Eu4OI6 (P63mc): theory against experiment

### Volume
| source | value | notes |
|---|---|---|
| expt. | 34.07 Å³/atom | 293 K, diffraction |
| r²SCAN+rVV10 | 33.44 Å³/atom | calculated |
| PBE+U | 35.81 Å³/atom | calculated |

### Lattice constant c
| source | value | notes |
|---|---|---|
| expt. | 8.034 Å | single crystal, 293 K, single-crystal X-ray diffraction |
| expt. | 7.996 Å | 293 K, diffraction |
| PBE+U | 8.146 Å | calculated |

### Lattice constant a
| source | value | notes |
|---|---|---|
| expt. | 10.403 Å | single crystal, 293 K, single-crystal X-ray diffraction |
| PBE+U | 10.57 Å | calculated |